DFT results

YPO₂F₂ (space group #115) by LDA -> density of states within about 0.2 eV of the Fermi energy 0.119 states/eV per atom
HfZrZnGa (space group #119) by HSE06 -> density of states within about 0.2 eV of the Fermi energy 0.558 states/eV per atom, Fermi-surface average of vF 4.318 10⁵ m/s
MnCu₄In (space group #216), +3% uniaxial strain along [110], other dimensions held by LDA -> density of states within about 0.2 eV of the Fermi energy 0.316 states/eV per atom, spin polarization ratio near the Fermi energy 33.90 %, largest local spin magnetic moment μ_spin 3.740 μB; vs expt.: unstrained MnCu4In (P63mc): ordered moment 4.5 μB (for Mn, at 22 K, by neutron diffraction)
TiAl3-type TaPt₃ by BEEF-vdW -> density of states within about 0.2 eV of the Fermi energy 0.397 states/eV per atom, Fermi-surface average of vF 5.094 10⁵ m/s
LaTi₂Ga₄ (space group #139) by PBEsol -> density of states within about 0.2 eV of the Fermi energy 0.869 states/eV per atom, Hill shear modulus 27.46 GPa, Hill Young's modulus EH 75.16 GPa, elastic stiffness constant C11 174.2 GPa, elastic stiffness constant C12 75.48 GPa, elastic stiffness constant C13 53.89 GPa
CaLaIn₄ (space group #44), -1% uniaxial strain along [100] by rVV10 -> density of states within about 0.2 eV of the Fermi energy 0.568 states/eV per atom
MoSi2-type Ti2Pd (space group I4/mmm), +1.5% biaxial strain in the (110) plane by r2SCAN -> density of states within about 0.2 eV of the Fermi energy 0.609 states/eV per atom, Fermi-surface average of vF 4.331 10⁵ m/s, total energy per atom referenced to zero strain 4.980 meV/atom, average in-plane stress (σxx + σyy)/2 (tensile > 0) 3.247 GPa
Hf5GaN4 (space group I4/m), at 6 GPa by r2SCAN+SOC -> density of states within about 0.2 eV of the Fermi energy 0.286 states/eV per atom